Crystal & Space group & Case & Theory & Remark & Result & experiment \\
\hline
ordered As$_{2}$S$_{1.5}$Te$_{1.5}$ & - & P$_{Te}$ center (6-fold site) in a sheet, site fraction 1/6 & r²SCAN+D3(BJ) & doubtful & work function φ 6.0 eV & - \\
LaPtSn$_{2}$ & P2$_{1}$/m & Al$_{Sn}$ center (site 1 of 3), site fraction 1/16 & N12 & doubtful: it includes the strain energy of another functional's geometry & substitution energy -0.1 eV & - \\
Sr$_{2}$FeNiO$_{6}$ & Fm-3m & neutral V$_{Fe}$ center, 40-atom supercell & r²SCAN+rVV10 & doubtful & net magnetic moment of the simulation cell (spin only) 17.55 μB & - \\
BaAs$_{2}$P & C2/m & - & PBEsol & - & atomic volume 26 Å³ per atom & - \\
Cr$_{3}$Ge & Pm-3n & - & LDA & - & density of states within about 0.4 eV of the Fermi energy 0.757 states/eV per atom & - \\
AgPb$_{2}$ClBr$_{4}$ & C2/m & Sn$_{Pb}$ center, site fraction 1/6 & LAK & doubtful: it includes the strain energy of another functional's geometry & substitution energy 1.0 eV & - \\
Cs3AuO & P63/mmc & neutral O vacancy, 30-atom cell & r2SCAN & - & mean outward NN displacement Δr around the defect 0.330 Å; maximum change in position of a host atom 0.358 Å & - \\
hcp Ti & - & Sr$_{Ti}$ center, x_Sr = 3.12% & r2SCAN & - & density of states within about 0.4 eV of the Fermi energy 1.160 states/eV per atom & - \\
fluorite-type MgF$_{2}$ & Fm-3m & - & HSE06 & - & atomic volume 10 Å³ per atom & MgF2 (P42/mnm): volume 10.88 Å³/atom (diffraction) \\
Pt$_{8}$In & I4/mmm & - & N12 & - & density of states within about 0.4 eV of the Fermi energy 1.006 states/eV per atom & - \\
Ca$_{2}$MgHg$_{3}$O$_{6}$ & C2/m & - & MACE-MPA-0+D3(BJ) (machine-learned potential) & - & B$_{0}$ 79 GPa & - \\
Ca$_{5}$Cu$_{2}$In & Fmmm & - & GAM & - & density of states within about 0.4 eV of the Fermi energy 0.721 states/eV per atom & - \\
Ni2Ge & P-62m & - & optB88-vdW & - & density of states within about 0.4 eV of the Fermi energy 0.469 states/eV per atom & - \\
HfNb$_{2}$N(100) slab & P4/nmm & 4.9 Å thin film & HSE06 & - & density of states within about 0.2 eV of the Fermi energy 0.548 states/eV per atom & - \\
La2Pt4ZnGa3 & P-4m2 & neutral Ga vacancy (5-fold site), 30-atom cell, from the pure elements & r²SCAN+SOC & doubtful: it includes the strain energy of another functional's geometry & defect formation energy 2.1 eV & - \\
SiAsS & - & neutral Si vacancy in a sheet, 36-atom cell & HSE06 & - & ionisation energy 6.0 eV & - \\
MnNi3S4 & P-43m & N substituting for S, 1 in 16 & PBEsol+DMFT & - & max. long-lived d moment (PM state) 0.174 μB; highest instantaneous on-site magnetic moment of the d electrons 2.008 μB & - \\
La$_{2}$Rh$_{4}$AgAs$_{3}$ & C222 & Cu$_{Rh}$ center (site 2 of 3), site fraction 1/12 & r2SCAN & - & lattice parameter a 5.977 Å; lattice parameter b 6.081 Å; c-axis lattice parameter 10.38 Å; average distance from the dopant site to its 4 nearest neighbors 2.474 Å; change in average atomic volume 0.307 % & - \\
Mg$_{2}$TiAu$_{3}$ & P4/mmm & - & MACE-MPA-0 (machine-learned potential) & without LO-TO splitting & highest phonon wavenumber at q = 0 (without LO–TO splitting) 238 cm^-1 & - \\
In$_{3}$AlPAs$_{3}$ & Pm & Sn$_{Al}$ center, site fraction 1/4 & r2SCAN & - & lattice parameter a 7.317 Å; lattice parameter b 4.262 Å; c-axis lattice parameter 7.320 Å; average distance from the dopant site to its 4 nearest neighbors 2.692 Å; change in average atomic volume 2.273 % & - \\
Cd3Hg2SeTe4 & R3m & (11-20) surface, 9.1 Å film & PBEsol & - & ionisation energy 5.2 eV & - \\
Sn$_{2}$Ge$_{3}$C(11-20) slab & P3m1 & 5.9 Å thin film & PBEsol & - & density of states within about 0.2 eV of the Fermi energy 0.388 states/eV per atom & - \\
Hg$_{2}$NbF$_{6}$ & P-31m & - & BEEF-vdW & - & calculated bandgap 0.0 eV & - \\
HfZr3Ni6 & Cm & - & r2SCAN & - & ΔH$_{f}$ -0.4 eV per atom & - \\